At the DFT (PBEsol) level, Al6CuPt2 [P-3m1, No. 164] (at 6 GPa) shows a theoretical band gap of 0.0 eV.

Experiment gives WO3 (P21/c) a volume of 13.24 Å³/atom (diffraction). At the DFT (PBE) level, monoclinic WO3 [P21/c] shows a volume of 14 Å³ per atom.

At the rev-vdW-DF2 level, AlB5P6 [Amm2, No. 38] shows a density of 2.152 g/cm³, a mean distance to the nearest neighbour of 1.892 Å, a lattice constant a of 7.104 Å, a lattice constant b of 3.301 Å, a lattice constant c of 17.56 Å and a mean distance from the P site to its first shell of neighbours of 1.890 Å.

According to r2SCAN meta-GGA, Ti5SiC6 [P31m, No. 157] has a volume of 12 Å³ per atom.

At the r2SCAN meta-GGA level, MoTiSr2Te6 [P-3m1, No. 164] shows a density of states within about 0.2 eV of the Fermi level of 0.644 states/eV per atom.

In the lab, CoS2 (Pa-3) shows a saturation moment per atom of 0.3 μB (cubic pyrite). According to DFT (PBEsol), CoS2 [Pa-3] has a magnetic moment of 0.3 μB per atom.

According to WC, Na2SiO3 [Cmc21] (+1% biaxial strain in the (010) plane) has an electron effective mass of 0.47 electron masses.

Experimentally, unstrained NiO (rock salt, Fm-3m) has an ordered moment of 1.8 μB (for Ni, approximate). According to DFT-LDA, nickel monoxide [P4_2/mmc, No. 131] (on the lattice of CuO) has a largest spin moment on one atom of 0.000 μB.

At the DFT (PBEsol) level, AlIn5P5As [P3m1, No. 156] (+0.8% uniaxial strain along [1-100]) shows a volume of 25 Å³ per atom.

At the DFT (PBEsol) level, Mg4Zn4S5Se3 [R3m] (-2% biaxial strain in the (0001) plane) shows a theoretical band gap of 1.8 eV.

At the LDA (VWN) level, a 2D sheet of GaIn2Sb3S9 shows a theoretical band gap of 1.0 eV.

At the EAM (force field) level, Mo2W [P-3m1, No. 164] (+1% biaxial strain in the (0001) plane, other dimensions held) shows an energy relative to the unstrained cell of 6.549 meV/atom and a mean in-plane stress, positive in tension of 6.508 GPa.

According to DFT (PBEsol), CrTa2C3 [P-3m1, No. 164] has a density of states within about 0.2 eV of the Fermi level of 0.394 states/eV per atom, a spin polarisation near the Fermi level of 21.84 % and a largest spin moment on one atom of 1.737 μB.

Experiment gives unstrained MnAu (distorted CsCl type, P4/mmm) an ordered moment of 3.5 μB (for Mn). At the DFT (PBEsol) level, MnAu [C2/m] (-1% biaxial strain in the (100) plane) shows a density of states within about 0.4 eV of the Fermi level of 0.776 states/eV per atom and a largest spin moment on one atom of 3.440 μB.

At the r2SCAN meta-GGA level, Mo2TaN3 [P-3m1, No. 164] (at 9 GPa) shows a density of states within about 0.2 eV of the Fermi level of 0.534 states/eV per atom.

At the DFT (PBE) level, yttrium(III) oxide [R-3c, No. 167] (-1.5% biaxial strain in the (0001) plane) (remark: doubtful) shows a hole mass (harmonic mean over directions) of 1.945 m_e.

According to DFT (PBEsol), Ba2TiMoO6 [P4/mmm] has a density of states within about 0.2 eV of the Fermi level of 0.269 states/eV per atom.

According to PET-OMAD-S (machine-learned potential), Mg4AuAs3 [P-6m2, No. 187] has a lowest optical phonon at the zone centre (negative if imaginary) of -66.39 cm⁻¹.

At the PET-OMat-S (machine-learned potential) level, Pt8GeSi7 [Pm, No. 6] (-0.75% biaxial strain in the (010) plane) shows a volume of 15 Å³ per atom.

At the PET-MAD-S 1.6 (machine-learned potential) level, Sn4Si3C [P3m1, No. 156] shows a lowest optical phonon at the zone centre (negative if imaginary) of 35.30 cm⁻¹.

At the PW91 level, ZrSc2BaO6 [P4/mmm, No. 123] (remark: doubtful) shows a hole mass (harmonic mean over directions) of 0.923 m_e.

According to DFT (PBEsol), Be4TeO7 [F-43m, No. 216] (at 3 GPa) has a static dielectric constant of 7.

At the DFT (PBE) level, SnTiPb2O6 [Pmm2, No. 25] (+2% biaxial strain in the (100) plane) shows a theoretical band gap of 1.8 eV.

At the r2SCAN+rVV10 level, CdGeO2 [P4mm, No. 99] (at 1 GPa) shows a volume of 13 Å³ per atom.

At the vdW-DF-C09 level, SnGe [F-43m] (at 4 GPa) shows a shear modulus (Hill average) of 32.17 GPa, a Young's modulus (Hill average) of 83.60 GPa, an elastic constant C11 of 98.49 GPa, an elastic constant C12 of 54.98 GPa and an elastic constant C44 of 41.82 GPa.

At the DFT (PBE) level, TiSiC2 [P3m1, No. 156] shows a lattice constant a of 3.201 Å, a lattice constant c of 10.65 Å, a density of 3.513 g/cm³, a mean distance to the nearest neighbour of 1.947 Å, a shortest distance from Si to its first shell of neighbours of 1.899 Å and a longest distance from Si to its first shell of neighbours of 1.943 Å.

Experimentally, BaTiO3 (R3m) has a static permittivity of 500 (trigonal perovskite, 173 to 203 K, approximate, below 100 MHz). According to DFT (PBEsol), rhombohedral BaTiO3 [R3m] has a static dielectric constant of 62.

At the rVV10 level, MoSTe [P3m1, No. 156] (+2% biaxial strain in the (0001) plane, other dimensions held) shows a mean distance to the nearest neighbour of 2.599 Å, a shortest distance from Mo to its first shell of neighbours of 2.476 Å and a longest distance from Mo to its first shell of neighbours of 2.765 Å.

At the DFT (PBE) level, Hg2AsI [R3m] shows a volume of 37 Å³ per atom.

Measurements on FeS2 (Pa-3) find a shear modulus of 132.5 GPa (pyrite), a Young's modulus of 286.8 GPa (pyrite, 298 K, average value), a C11 of 366 GPa (pyrite), a C12 of 31 GPa (single crystal, 300 K) and a C44 of 109.4 GPa (cubic, single crystal). At the r2SCAN meta-GGA level, iron pyrite (FeS2) shows a shear modulus (Hill average) of 144.7 GPa, a Young's modulus (Hill average) of 331.4 GPa, an elastic constant C11 of 406.8 GPa, an elastic constant C12 of 30.17 GPa and an elastic constant C44 of 121.2 GPa.

According to DFT-LDA, Mg3Cd5Te8 [Amm2] (Amm2 order with 54% unlike pairs) has a volume of 33 Å³ per atom.

At the PET-MAD-S 1.6 (machine-learned potential) level, MgZn4Se2Te3 [I-4m2] (remark: without LO-TO splitting) shows a highest zone-center phonon of 311 cm⁻¹.